When TiTaSi in I4/mmm (cell parameters taken from ZrTiSi) is calculated with DFT (LDA), the theoretical Eg is 0.0 eV.

When titanium arsenide in P6̄m2 (biaxially strained by -2% in the (0001) plane) is calculated with hybrid DFT (HSE06), the density of electronic states g(E) within roughly 0.2 eV on either side of the Fermi level is 0.203 states/eV per atom, the near-EF spin polarization is 13.06 %, the max. atomic spin moment ms is 0.691 μ_B, the energy relative to the unstrained structure is 9.013 meV/atom and the mean in-plane stress (negative in compression) is -4.379 GPa.

When HfZr2WN4 in Pmm2 is calculated with DFT (r2SCAN), the volumetric mass density is 10.99 g/cc, the mean nearest-neighbour distance is 2.228 Å, the length of lattice vector a is 3.064 Å, the length of lattice vector b is 5.572 Å, the c-axis lattice parameter is 5.316 Å and the mean distance between the zirconium site and the 6 closest atoms is 2.253 Å.

When NbS₂Cl₂ in C2/m (cell parameters taken from NbSe₂Cl₂) is calculated with HSE06+D3(BJ), the theoretical Eg is 2.4 eV. Experimentally, unstrained NbS2Cl2 (C2/m) has a band gap of 1.89 eV (single crystal, 298 K, indirect, optical absorption).

When Zn₂MgSeTe₂ in P3m1 (cell parameters taken from CdZn₂SeTe₂) is calculated with DFT (r2SCAN), the mean nearest-neighbour distance is 2.592 Å and the mean distance between the magnesium site and the 4 closest atoms is 2.751 Å.

When Zn₃Ag₂Pt in P4/mmm is calculated with PET-MAD-S 1.6 (machine-learned potential), the lowest Γ-point phonon frequency excluding acoustic modes (imaginary reported as negative) is 53.29 cm⁻¹.

We ran PET-OMAD-S (machine-learned potential) on In₂YKI₃Cl₃ in P1 and found that its Hill-averaged shear modulus GH is 3.40 GPa, its Young's modulus E in the Hill approximation is 9.35 GPa, its Γ-point frequency of the computational cell's topmost phonon branch is 252.7 cm⁻¹, its Poisson's ratio (Hill) is 0.377, its longitudinal wave velocity of the polycrystalline aggregate is 2.111 km s⁻¹ and its shear sound speed (polycrystalline) is 0.939 km s⁻¹.

When ordered AlP₀.₆As₀.₄ in Imm2 is calculated with DFT (PBEsol) (remark: doubtful), the electron effective mass m* is 0.32 m_e.

When Mo₆Ta₂TiZr in Amm2 (biaxially strained by -1.5% in the (001) plane) is calculated with PET-OMat-S (machine-learned potential), the cell volume per atom is 17 Å3/atom.

When HfAuAgLi₂S₄ in I222 is calculated with B1WC, the theoretical Eg is 2.3 eV.

We ran optB88-vdW on lead diselenide in I4/mcm (under uniaxial strain of +1.5% in the [100] direction) and found that its cell volume per atom is 29 Å3/atom.

When niobium tetrafluoride in I4/mmm (under uniaxial strain of +2% in the [100] direction) is calculated with r2SCAN+rVV10+SOC, the theoretical Eg is 0.0 eV.

When HgInPTe in R3m (-1.5% biaxial strain in the (10-10) plane) is calculated with HSE12s (remark: doubtful), the theoretical Eg is 0.2 eV.

When Au₂SiS₃ in Cmc2₁ is calculated with MACE-MPA-0+D3(BJ) (machine-learned potential) (remark: doubtful: it relaxed to a cell whose proportions differ from the given one's by over 8%), the bulk modulus B0 is 43 GPa.

When NaK₃S₄O₁₀ in Pm is calculated with r2SCAN+D3(BJ), the lowest Γ-point phonon frequency excluding acoustic modes (imaginary reported as negative) is -47.58 cm⁻¹, the mean clamped-ion dielectric constant is 2.490 and the n_avg (long-wavelength limit, mean over directions) is 1.578.

When Sn₂Ti₂Te₃SSe₄ in P1 is calculated with hybrid DFT (HSE06), the lowest Γ-point phonon frequency excluding acoustic modes (imaginary reported as negative) is 30.96 cm⁻¹.

When wurtzite zinc telluride is calculated with optB88-vdW, the cell volume per atom is 30 Å3/atom. When it is measured, the volume is 27.59 Å³/atom (diffraction).

When CdI2-type silicon disulfide in P3̄m1 is calculated with rVV10, the cell volume per atom is 19 Å3/atom. Measurements on SiS2 (I-42d) find a volume of 21.34 Å³/atom (diffraction).

We ran r2SCAN+D3(BJ) on ZrNBr in Pmmn (remark: without LO-TO splitting) and found that its highest Γ-point phonon frequency is 658 cm⁻¹.

We ran hybrid DFT (HSE06) on Zr₂N₂Se in P6₃/mmc (biaxially strained by +0.5% in the (0001) plane) and found that its cell volume per atom is 15 Å3/atom.

We ran DFT (r2SCAN) on MnAu2 in I4/mmm and found that its cell volume per atom is 17 Å3/atom.

We ran DFT (r2SCAN) on AuMgSrSi₂ in I4̄m2 and found that its cell volume per atom is 20 Å3/atom.

We ran DFT (r2SCAN) on GeSi₅C₅Sn in P3m1 (biaxially strained by +1.6% in the (0001) plane) and found that its lowest Γ-point phonon frequency excluding acoustic modes (imaginary reported as negative) is 79.39 cm⁻¹.

We ran DFT (r2SCAN) on SnIn₂Br₂I₂ in C2/m and found that its electron effective mass m* is 0.58 m_e.

When orthorhombic ruthenium diboride (under +1.5% shear between [001] and [100]) is calculated with MS2, the density of electronic states g(E) within roughly 0.2 eV on either side of the Fermi level is 0.183 states/eV per atom.

When PtPd6Cu in Fm-3m is calculated with GAM, the cell volume per atom is 16 Å3/atom.

We ran HISS on CdBe2STe2 in C222 and found that its theoretical Eg is 1.1 eV.

We ran PBEsol+DMFT on NbCaO₃ in Imma and found that its theoretical Eg is 0.0 eV.

When Pb₂MgS₂Se in I4/mmm is calculated with DFT (PBEsol) (remark: doubtful), the εs is 74.

When white tin (tin) (under uniaxial strain of +1% in the [100] direction) is calculated with hybrid DFT (HSE06) (remark: without LO-TO splitting), the highest Γ-point phonon frequency is 125 cm⁻¹. Experimentally, unstrained Sn (beta-Sn, body-centred tetragonal, I41/amd) has a highest zone-centre phonon of 125.1 cm⁻¹ (300 K, Raman scattering).

We ran OFR2 on Ca₄N₄SeS in C2 (remark: doubtful: it includes the strain energy of another functional's geometry) and found that its enthalpy of formation is -1.2 eV per atom.

When Al₄PAs₂Sb in P4̄m2 (cell parameters taken from Ga₄PAs₂Sb) is calculated with r2SCAN0, the theoretical Eg (direct) is 2.460 eV.